## brookite TiO2 (space group Pbca), -1.5% uniaxial strain along [010]
B3LYP results
computed E_gap: 4.1 eV
lab value: unstrained TiO2 (brookite, Pbca): band gap = 3.0 eV

## cubic NaRhO2 (space group Fd-3m)
PBE0@PBE results
computed minimum vertical band gap: 3.858 eV
lab value: NaRhO2 (R-3m): band gap = 1.8 eV (298 K, UV-vis diffuse reflectance)

## Ga5P2As2Sb (space group R3m)
PET-OMAD-S (machine-learned potential) results
remark: without LO-TO splitting
maximum zone-center phonon frequency (no LO-TO splitting): 355 cm⁻¹

## trigonal SnMoTeO8 (space group P3m1)
r²SCAN+rVV10 results
computed E_gap: 2.1 eV

## rhombohedral Sb
PBEsol results
remark: doubtful
near-Fermi-level density of states (DOS, window half-width ≈ 0.4 eV): 0.165 states/eV per atom

## orthorhombic AuCuSb (space group Pmm2), (001) biaxial strain, ε = -1.5%
PBEsol results
volume per atom: 18 Å^3/atom

## tetragonal ordered Mg2Si0.5Ge0.5 (space group P4/mmm), -3% strain applied along the [100] axis
PBE results
lowest ω_opt(Γ) (< 0 if imaginary): 139.3 cm⁻¹

## monoclinic CsRbGe2Cl6 (space group Pm)
PBEsol results
volume per atom: 31 Å^3/atom

## trigonal MnCl3 (space group P3_212)
PBE0 results
remark: not the ground state
net spin moment: 1.0 μB per atom

## tetragonal ordered AlP0.8Sb0.2 (space group I-4)
RPBE results
remark: doubtful: it includes the strain energy of another functional's geometry
enthalpy of formation: -0.5 eV/atom

## cristobalite-type AlPO4 (space group I-4)
HSEsol results
computed minimum vertical band gap: 7.448 eV

## monoclinic In2GaAlN4 (space group Cm)
HSE06@PBE results
computed minimum vertical band gap: 1.605 eV

## cubic CoAuCuIn (space group F-43m)
LDA results
cell length a: 6.066 Å
theoretical density: 12.93 g/cm³
average nearest-neighbor distance: 2.626 Å
minimum first-shell coordination distance d_min of In: 2.626 Å
longest In bond length in the first coordination shell: 2.626 Å

## trigonal Cd6S3Se2Te (space group P3m1)
MACE-MPA-0 (machine-learned potential) results
lowest ω_opt(Γ) (< 0 if imaginary): 20.72 cm⁻¹

## triclinic NiNb2O6 (space group P-1)
PET-OMat-S (machine-learned potential) results
lowest ω_opt(Γ) (< 0 if imaginary): 88.65 cm⁻¹

## cubic PbRuO3 (space group Pm-3m)
r²SCAN results
near-Fermi-level density of states (DOS, window half-width ≈ 0.2 eV): 0.278 states/eV per atom
spin polarization around the Fermi energy: -49.49 %
maximum site-projected spin moment: 1.125 Bohr magnetons